Simulation summary

compound  symmetry  case  measured  theory  remark  result
FePt<sub>2</sub>Ni  R3m  -  -  PET-OMat-S (machine-learned potential)  -  V/N 13.8 Å³/atom
Si4GeC3  P-43m  Ga substituting for Si, 6.25% Ga  -  GGA-PBE  -  unit cell dimension a 4.697 Å; relative variation of the volume per atom 0.777 %
In<sub>2</sub>AlAs<sub>3</sub>  I-4m2  (100) surface plane, 6.4 Å film  -  HSE06@PBE  -  IP 5.35 eV
Si<sub>2</sub>CGe  Pmn2<sub>1</sub>  Ga-for-Si substitution (4-fold site), 1 in 16  -  PBE+D3(BJ)  -  density of states N(E) averaged over approximately E<sub>F</sub> ± 0.4 eV 0.155 states/eV per atom
alpha-CaH<sub>2</sub>  -  (010) surface plane, 3.5 Å film  -  MACE-MPA-0 (machine-learned potential)  -  E<sub>surf</sub> 0.62 J/m²
GaAl2N3  P3m1  -  GaAl2N3 (alloy, P63mc): band gap = 4.87 eV (film, optical transmittance and reflectance)  rSCAN  -  theoretical width of the largest electronic gap close to E<sub>F</sub> 3.671 eV; theoretical occupied-unoccupied gap 3.671 eV
η-Hf<sub>3</sub>N<sub>2</sub>  -  (11-20) surface plane, 6.4 Å film  -  r2SCAN meta-GGA  -  density of states N(E) averaged over approximately E<sub>F</sub> ± 0.2 eV 0.644 states/eV per atom
Pt2Ga3  -  (0001) film, about 10 Å thick, with Al for the outermost Ga  -  RPBE  -  density of states N(E) averaged over approximately E<sub>F</sub> ± 0.2 eV 0.191 states/eV per atom
polar orthorhombic HfO<sub>2</sub>  Pca2<sub>1</sub>  neutral vacant Hf site, 24-atom cell, O-rich  -  MACE-MPA-0 (machine-learned potential)  -  defect formation energy 4.83 eV
Hf<sub>4</sub>Ti<sub>4</sub>C<sub>5</sub>  C2/m  -  -  r2SCAN meta-GGA  -  heat of formation -0.88 eV per atom
In<sub>3</sub>P<sub>2</sub>As  Imm2  (010) surface plane, 6.3 Å film  -  PET-OMAD-S (machine-learned potential)  -  E<sub>surf</sub> 0.71 J/m²
PbSnSe<sub>2</sub>Te  -  neutral Se-on-Te antisite defect in a sheet, 35-atom cell, from the pure elements  -  MACE-MPA-0 (machine-learned potential)  -  defect formation energy -0.25 eV
ordered LiTa<sub>0.5</sub>Nb<sub>0.5</sub>O<sub>3</sub>  R3  neutral vacant Nb site, 40-atom cell  -  GGA-PBEsol  -  theoretical width of the largest electronic gap close to E<sub>F</sub> 2.224 eV; theoretical occupied-unoccupied gap 0.000 eV
HfPdAl  F-43m  (110) surface plane, 6.5 Å film  -  AM05  -  theoretical band-gap energy 0.00 eV
AuPTeI  Pmc2<sub>1</sub>  -  -  LAK  -  density of states N(E) averaged over approximately E<sub>F</sub> ± 0.4 eV 0.475 states/eV per atom
bcc Fe  Im-3m  -  volume = 11.77 Å³/atom (300 K, diffraction)  PW91  -  V/N 11.3 Å³/atom
Fe<sub>2</sub>B  I4/mcm  (101) surface plane, 6.4 Å film  -  DFT-LDA  -  net magnetization 1.41 μB per atom
Al2O3  R-3  (11-20) surface, 4.8 Å film  Al2O3 (phase not stated): mean surface energy = 0.905 J/m² (polycrystal)  GGA-PBEsol  -  E<sub>surf</sub> 1.64 J/m²
ordered Rb<sub>0.5</sub>Na<sub>0.5</sub>F  P4/mmm  -  -  GGA-PBEsol  doubtful: the cell and its end members may not have kept one structure  ΔE<sub>mix</sub> vs. Fm-3m NaF and Fm-3m RbF 138.4 meV per atom
TiSn3S4Se4  C2/m  -  -  GGA-PBEsol  -  unit cell dimension a 12.54 Å; cell length b 7.395 Å; unit cell dimension c 7.415 Å
Nb2AlC MAX phase  P63/mmc  (10-10) surface, 10.7 Å film  -  MACE-MPA-0 (machine-learned potential)  -  E<sub>surf</sub> 2.56 J/m²
body-centered cubic W  -  (110) surface plane, 11.3 Å film  W (Im-3m): mean surface energy = 2.9 J/m² (crystal-vapour)  PET-MAD-S 1.6 (machine-learned potential)  -  E<sub>surf</sub> 3.52 J/m²
ordered Na<sub>0.75</sub>Li<sub>0.25</sub>S  P-6m2  (11-20) surface plane, 8.6 Å film  -  DFT-LDA  -  theoretical band-gap energy 1.19 eV
CrSi  P2<sub>1</sub>3  (001) surface plane, 6.8 Å film  -  r2SCAN meta-GGA  doubtful  density of states N(E) averaged over approximately E<sub>F</sub> ± 0.2 eV 0.821 states/eV per atom